DFT-HSE06 predicts that CuZn2GaSe4 in Pmn21 has a computed minimum vertical gap between the valence and conduction bands of 1.88 eV.
HSEsol predicts that monoclinic RbAlS2 in C2/c has a computed minimum vertical gap between the valence and conduction bands of 4.36 eV, a mass per unit volume of 2.64 g/cm^3 and an energy relative to competing phases of 20 meV/atom.
r2SCANh predicts that orthorhombic Ca3AsN in Pnma has a computed minimum vertical gap between the valence and conduction bands of 1.79 eV, a mass per unit volume of 3.26 g/cm^3 and an energy relative to competing phases of -136 meV/atom.
DFT-HSE06 gives Cs5(O2)2(OH)3·H2O in P1 a computed minimum vertical gap between the valence and conduction bands of 2.27 eV.
DFT-HSE06 gives cubic Fr2LiIr(CN)6 in Fm-3m a computed minimum vertical gap between the valence and conduction bands of 6.89 eV.
DFT-r2SCAN gives triclinic Cs2Li2PbO4 in P-1 a computed minimum vertical gap between the valence and conduction bands of 2.23 eV.
r2SCAN+rVV10 predicts that tetragonal Rb2Mn4AuAs3 in P4/mmm has a computed minimum vertical gap between the valence and conduction bands of 0.62 eV.
DFT-HSE06 gives orthorhombic B2Se3 in Pnma a computed minimum vertical gap between the valence and conduction bands of 2.77 eV.
HSE06+D3 gives tetragonal KCuGaF6 in P-42_1m a computed minimum vertical gap between the valence and conduction bands of 4.67 eV and a mass per unit volume of 3.89 g/cm^3.
DFT-HSE06 predicts that tetragonal chalcocite (Cu2S) has a computed minimum vertical gap between the valence and conduction bands of 1.89 eV. In the lab, Cu2S (monoclinic low chalcocite, P21/c) shows a smallest direct gap of 1.47 eV (nanostructure, film, UV-visible reflectance).
DFT-r2SCAN predicts that rhombohedral AgNbF6 in R-3 has a computed minimum vertical gap between the valence and conduction bands of 3.08 eV.
DFT-HSE06 gives ZnI2 in I-42d a computed minimum vertical gap between the valence and conduction bands of 3.99 eV. In the lab, ZnI2 (I41/acd) shows a band gap of 4.75 eV.
r2SCAN+U+rVV10 predicts that FeCl2 in C2/m has a computed minimum vertical gap between the valence and conduction bands of 2.64 eV.
DFT-HSE06 gives orthorhombic Ra3IBr5 in Imm2 a computed minimum vertical gap between the valence and conduction bands of 5.03 eV.
DFT-HSE06 predicts that triclinic Sr2Hf2Ta2O11 in P-1 has a computed minimum vertical gap between the valence and conduction bands of 5.38 eV and a mass per unit volume of 8.23 g/cm^3.
DFT-PBE gives LiIn2AlS5 in P21 a computed minimum vertical gap between the valence and conduction bands of 2.10 eV.
DFT-HSE06 predicts that Ca2BCN in Cm has a computed minimum vertical gap between the valence and conduction bands of 2.46 eV.
DFT-HSE06 gives tetragonal RbAlF4 in P4/mbm a computed minimum vertical gap between the valence and conduction bands of 9.67 eV.
r2SCAN+U predicts that tetragonal Ra2CoPdO4 in I4/mmm has a computed minimum vertical gap between the valence and conduction bands of 0.86 eV.
DFT-PBE predicts that rhombohedral CoFeO3 in R3c has a computed minimum vertical gap between the valence and conduction bands of 0.39 eV.
DFT-HSE06 gives monoclinic KSb2 in C2/m a computed minimum vertical gap between the valence and conduction bands of 1.00 eV.
DFT-HSE06 predicts that Na2FeHfS4 in I-4 has a computed minimum vertical gap between the valence and conduction bands of 3.17 eV.
r2SCAN+rVV10 predicts that orthorhombic Cs7Sn2Cl11 in Pmm2 has a computed minimum vertical gap between the valence and conduction bands of 1.97 eV.
DFT-HSE06 predicts that tetragonal BaThO3 in I4/mcm has a computed minimum vertical gap between the valence and conduction bands of 5.08 eV.
r2SCAN+rVV10 gives Cr5O9Cl6 in R3 a computed minimum vertical gap between the valence and conduction bands of 1.64 eV.
DFT-HSE06 gives K2AgTaSe4 in Fddd a computed minimum vertical gap between the valence and conduction bands of 2.85 eV.
DFT-HSE06 gives rhombohedral ScAl3O6 in R3 a computed minimum vertical gap between the valence and conduction bands of 7.21 eV.
DFT-HSE06 gives Ba4PdH2F6 in I4/mmm a computed minimum vertical gap between the valence and conduction bands of 2.35 eV.
DFT-HSE06 gives tetragonal BaHfF6 in P4_2/mcm a computed minimum vertical gap between the valence and conduction bands of 9.58 eV.
DFT-PBE gives monoclinic Cs2BaSn4 in P2_1/m a computed minimum vertical gap between the valence and conduction bands of 0.97 eV.
DFT-HSE06 predicts that rhombohedral TlY2Cl7 in R-3 has a computed minimum vertical gap between the valence and conduction bands of 5.06 eV, a mass per unit volume of 3.30 g/cm^3 and an energy relative to competing phases of 56 meV/atom. As measured, TlY2Cl7 (phase not stated) has a density of 3.77 g/cm³ (single crystal, 5% Ce-doped).
DFT-r2SCAN gives tetragonal Cs4CoS4 in P-42_1c a computed minimum vertical gap between the valence and conduction bands of 0.84 eV.